We ran BEEF-vdW on Sc2Ni2In [P4/mbm] (compare: mixture) and found that its formation energy calculated with the BEEF-vdW functional is -0.528 eV per atom, its BEEF-vdW ensemble standard deviation of the formation energy is 0.075 eV per atom, its uncertainty in the energy above the competing-phase mixture is 32 meV atom⁻¹ and its fraction of the ensemble in which it is lower in energy than the mixture of competing phases is 71 %.
We ran r2SCAN+rVV10 on RuSi4P4 [P1] and found that its E_f is -0.42 eV per atom.
We ran r2SCAN on ThMgAg2Pb2 [Pmn21] and found that its mean atomic volume is 25.3 Å³/atom.
When the (0001) surface of ThNF [R-3m] is calculated with r2SCAN+rVV10, the surface energy per unit area is 0.61 J/m^2.
When vacancy on a threefold site of HfO2 at a relative chemical potential Δμ(O) of −2 eV is calculated with HSE06, the first-electron trap depth is 2.10 eV, the relaxation energy E_rel of the first electron is 1.28 eV, the optical trap depth of the first electron is 3.38 eV, the effective correlation energy U is 0.515 eV and the binding energy E_bind is 0.000 eV.
We ran r2SCAN on Sr3Ca3IrPt2 [P-6] and found that its density ρ is 6.48 g/cm^3, its signed distance to the hull of all other phases (positive above) is 40 meV atom⁻¹, its cohesive energy per atom is 3.94 eV per atom and its total density of states (TDOS) at EF is 0.34 per eV per atom.
We ran r2SCAN+U on lithium manganate [P2/m] and found that its net spin moment is 0.00 μB/atom.
We ran r2SCAN on BaBe2Si2O7 [Pmn21] and found that its bulk modulus is 93 GPa.
We ran r2SCAN on Si: the Si(001) surface with 2 Br and 1 H added, and 2 Si removed, structure 627d2a and found that its net change in energy since the start is -3.33 eV.
We ran our DFT code (PBE) on NbN on nitride planes Al·Al·Al·Al·Al·Al·Al·Al·Al·Al·Al·Al on GaN at −2.4% strain, In in channel plane 3 (remark: planes in order from the GaN) and found that its sheet density is 30.5 10¹²/cm², its avg. barrier height is 1.83 eV, its lowest buckling distance among the nitride planes is 0.61 angstrom, its electron gas depth is 5.92 angstrom and its intersubband spacing is 1.19 eV.
When Si solute in (001)-oriented Ge (−1.5% strain) in contact with As at Δμ = −0.25 eV is calculated with VASP (PBE), the surface energy per unit area is 0.523 J/m^2, the distance in chemical potential to a phase boundary is 0.30 eV and the segregation energy (E_segr) is 0.0358 eV.
We ran r2SCAN on LaPtTl [P-62m] and found that its E_f is -0.93 eV per atom.
We ran r2SCAN on CaThSc2Si2 [P4/nmm] and found that its E_f is -0.61 eV per atom.
When the (11-20) surface of LaMgPt [P-62m] is calculated with r2SCAN, the surface energy per unit area is 0.92 J/m^2.
We ran r2SCAN+rVV10 on lithium strontium aluminum fluoride (LiSAF) and found that its net spin moment is 0.00 μB/atom.
When a surface of Br–Si–CH2–Si–F dimers strained by +2% is calculated with PBE, the strain and steric energy penalty is 0.46 eV per dimer and the ionization potential (IP) is 5.19 eV.
We ran PBE on AcPt3Zn2 [P6/mmm] and found that its mean atomic volume is 18.9 Å³/atom.
When a ScCuSn(101) slab [Pnma] is calculated with r2SCAN (remark: on (101), nearest to Cu), the energy of dissociatively adsorbed CH4 with adjacent fragments, using the r²SCAN functional is -0.80 eV.
We ran r2SCAN on a Pb3Te4(0001) slab [R-3m] and found that its E_vac − EF is 5.62 eV.
When Cd in Cu at 415 °C and −0.8 GPa is calculated with PBEsol (remark: positive pressure is hydrostatic tension), the activation energy for vacancy–solute exchange is 0.451 eV.
We ran r2SCAN on DyNiGe2 [Immm] and found that its mean atomic volume is 17.4 Å³/atom. Experiment gives DyNiGe2 (Immm) a volume of 18.22 Å³/atom (293 K, diffraction).
We ran HSE06 on K4ZnP2 [R-3m] and found that its calculated direct gap Eg^dir is 1.77 eV.
We ran BEEF-vdW on interstitial Na in Na16W5Mo3O32 [P-43m] and found that its Na–host binding energy for a single guest atom is -2.08 eV, its insertion voltage for a single Na atom is -2.08 V, its V(host + one Na atom) − V(host) is 23.6 Å³, its net cell magnetic moment change ΔM for one added Na atom is 1 Bohr magnetons and its initial Na insertion voltage is -2.08 V.
We ran VASP and PySCF (embedded CASSCF) on the chromium(III) impurity in Rb2NaScF6 at a pressure of 3 gigapascals and found that its E(²E) is 2.443 eV, its ⁴T_2 absorption is 1.803 eV and its emission photon energy is 1.485 eV.